Computed values

Formula, lab value, Method, a-axis length [Å], Cell length c [Å]
3R-copper indium oxide, "a = 3.29, c = 17.39 Å (3-layer polytype, powder)", B3LYP, 3.352, 17.454